First-principles data

orthorhombic CdGdCsSe₃ [Cmcm] | r²SCANh | formation energy per atom -1.6 eV atom⁻¹
tetragonal PbTl₄Te₃ [I4/mcm] | PBEsol | volume per atom 31 Å³/atom; vs lab value: volume 31.96 Å³/atom (diffraction)
delta-NaAsSe₂ | r²SCANh | volume per atom 27 Å³/atom; vs lab value: volume 26.13 Å³/atom (diffraction)
rhombohedral thallium arsenic selenide [R3m] | HSEsol | a 9.882 Å | unit-cell parameter c 7.045 Å; vs lab value: a = 9.87, c = 7.094 Å (single crystal)